{"compound": "ZnHgMg2Se4", "space_group": "I-42m", "method": "LDA", "single-crystal elastic constant C13 [GPa]": 52.33, "single-crystal elastic constant C33 [GPa]": 63.49, "single-crystal elastic constant C44 [GPa]": 19.09, "Poisson's ratio ν_H in the Hill approximation": 0.384, "isotropic aggregate V_P [km s⁻¹]": 3.887, "isotropic aggregate V_S [km s⁻¹]": 1.688}
{"compound": "InHg2AgS4", "space_group": "I-42m", "system": "+3% uniaxial strain along [001], other dimensions held", "method": "r²SCAN", "remark": "without LO-TO splitting", "maximum zone-center phonon frequency (no LO-TO splitting) [1/cm]": 295}
{"compound": "V4Zr3HfGe4", "space_group": "I4mm", "method": "PBEsol", "mean density of states in a window of roughly ±0.4 eV centred on E_F [states/eV per atom]": 0.490, "polycrystalline shear modulus in the Voigt-Reuss-Hill approximation [GPa]": 80.08, "Hill-averaged Young's modulus [GPa]": 206.5, "max. Γ phonon freq. (computed cell) [1/cm]": 316.4, "formation energy referenced to the P4/nmm phases of HfVGe and ZrVGe [meV atom⁻¹]": 0.325, "Poisson's ratio ν_H in the Hill approximation": 0.289}
{"compound": "Zn5MgS4Te2", "space_group": "Cm", "method": "HSE06", "computed lowest direct band-gap energy E_dir [eV]": 2.024}
{"compound": "ZnPbBiSb", "space_group": "Cc", "method": "r²SCAN", "enthalpy of formation [eV/atom]": 0.03}
{"compound": "InCu2Ta", "space_group": "Fm-3m", "system": "+3% biaxial strain in the (110) plane", "method": "r²SCAN", "remark": "without LO-TO splitting", "maximum zone-center phonon frequency (no LO-TO splitting) [1/cm]": 190}
{"compound": "ReRb2CsO4", "space_group": "I-4", "method": "OFR2", "remark": "doubtful", "m_e* [m_0]": 2.61}
{"compound": "InCu4Ca", "space_group": "F-43m", "system": "-0.75% uniaxial strain along [001]", "method": "PET-OMat-S (machine-learned potential)", "average volume per atom [Å³ per atom]": 15.9}
{"compound": "Cs2SeCl4Br2", "space_group": "I4/mmm", "system": "+3% biaxial strain in the (001) plane", "method": "PBEsol", "lowest zone-center optical phonon frequency (negative if imaginary) [1/cm]": 36.48, "mean high-frequency relative permittivity": 3.738, "n_∞ (orientational average)": 1.933, "Δn (n_e − n_o)": 0.107}
{"compound": "SnIrSc2", "space_group": "P4/mmm", "method": "HSE06", "computed VBM–CBM gap [eV]": 0.00}
{"compound": "Al5In", "space_group": "Pmmm", "method": "PBEsol", "computed VBM–CBM gap [eV]": 0.00}
{"compound": "Sn2Ge2Te5Se3", "space_group": "P1", "method": "PET-MAD-S 1.6 (machine-learned potential)", "enthalpy of formation [eV/atom]": -0.18}
{"compound": "RuAl", "space_group": "P4/mmm", "method": "PBEsol+DMFT", "largest long-lived d-shell local moment in the paramagnetic state [Bohr magnetons]": 0.135, "largest instantaneous d-shell magnetic moment [Bohr magnetons]": 1.408, "m*/m_band": 1.210}
{"compound": "NaF3", "space_group": "R-3m", "method": "r²SCAN", "computed VBM–CBM gap [eV]": 2.59}
{"compound": "Pd2TiLa", "space_group": "P4/mmm", "method": "BEEF-vdW", "computed VBM–CBM gap [eV]": 0.00}
{"compound": "HfSTe", "space_group": "P3m1", "method": "HSE06+D3(BJ)", "average volume per atom [Å³ per atom]": 25.0}
{"compound": "AuAsO4", "space_group": "I-4", "method": "PET-MAD-S 1.6 (machine-learned potential)", "single-crystal elastic constant C44 [GPa]": 32.23, "Poisson's ratio ν_H in the Hill approximation": 0.234, "isotropic aggregate V_P [km s⁻¹]": 3.959, "isotropic aggregate V_S [km s⁻¹]": 2.333, "elastic-constant Debye temperature T_D [K]": 323.6}
{"compound": "PdCs2Br3Cl", "space_group": "Amm2", "method": "HSE06", "lowest zone-center optical phonon frequency (negative if imaginary) [1/cm]": 46.15}
{"compound": "TiCu4Te4", "space_group": "I-42m", "system": "at 2 GPa", "method": "DSH", "computed VBM–CBM gap [eV]": 1.79}
{"compound": "L12 CrPd3", "space_group": "Pm-3m", "method": "r²SCAN", "remark": "not the ground state", "enthalpy of formation [eV/atom]": -0.13}
{"compound": "GaIn4P3As2", "space_group": "R3m", "system": "+3% uniaxial strain along [11-20], other dimensions held", "method": "HSE06", "computed lowest direct band-gap energy E_dir [eV]": 0.513}
{"compound": "HfZn3Mg3O8", "space_group": "C2/m", "method": "r²SCAN", "crystallographic density D_x [g/cm³]": 6.022, "average distance from each atom to its closest neighbor [Å]": 2.103, "a-axis lattice constant [Å]": 8.586, "lattice parameter b [Å]": 8.590, "c-axis length [Å]": 6.057, "conventional unit cell angle β [deg]": 134.7}
{"compound": "GaS", "space_group": "Pnnm", "system": "+1% uniaxial strain along [100]", "experiment": "unstrained GaS (P63/mmc): volume = 21.57 Å³/atom (diffraction)", "method": "SevenNet-l3i5 (machine-learned potential)", "average volume per atom [Å³ per atom]": 23.8}
{"compound": "ZnMg3O4", "space_group": "P-6m2", "system": "+2% uniaxial strain along [11-20]", "method": "PBEsol", "average volume per atom [Å³ per atom]": 11.2}
{"compound": "Ti2ZrSe6", "space_group": "R-3", "method": "HSE06+D3(BJ)", "average volume per atom [Å³ per atom]": 21.4}
{"compound": "TaNbAs4", "space_group": "Cm", "system": "-3% uniaxial strain along [001]", "method": "MACE-MPA-0 (machine-learned potential)", "average volume per atom [Å³ per atom]": 17.9}
{"compound": "Al2Mo3Ta3C4", "space_group": "P-3m1", "method": "PET-OMat-S (machine-learned potential)", "remark": "without LO-TO splitting", "maximum zone-center phonon frequency (no LO-TO splitting) [1/cm]": 655}
{"compound": "RuSi", "space_group": "Cmcm", "system": "on the lattice of PtSi", "method": "PBEsol+DMFT", "largest long-lived d-shell local moment in the paramagnetic state [Bohr magnetons]": 0.150, "largest instantaneous d-shell magnetic moment [Bohr magnetons]": 1.474, "m*/m_band": 1.203}
{"compound": "MoWNb2", "space_group": "C2/m", "method": "PET-MAD-S 1.6 (machine-learned potential)", "enthalpy of formation [eV/atom]": -0.04}
{"compound": "PbAl", "space_group": "P4/mmm", "method": "r²SCAN+rVV10", "computed VBM–CBM gap [eV]": 0.00}
{"compound": "SnCdSc", "space_group": "Cmcm", "method": "r²SCAN", "average volume per atom [Å³ per atom]": 22.4}
{"compound": "LaCO3F", "space_group": "P-62m", "system": "+3.6% shear strain between [0001] and [11-20]", "method": "HSE06", "computed VBM–CBM gap [eV]": 6.84}